Calculated properties

We ran DFT-PBEsol on rock salt ZrN and found that its N(EF) is 0.327 states/eV per atom, its Fermi velocity averaged over the Fermi surface is 10.42 10⁵ m/s, its shear modulus (VRH average) is 162.4 GPa, its isotropic Young's modulus in the Voigt–Reuss–Hill (VRH) scheme is 406.0 GPa, its single-crystal elastic constant C11 is 590.1 GPa and its single-crystal elastic constant C12 is 110.7 GPa. In experiments on it, the shear modulus is 160 GPa, the Young's modulus is 510 GPa (fcc), the C11 is 471 GPa (295 K, neutron scattering) and the C12 is 88 GPa (295 K, neutron scattering).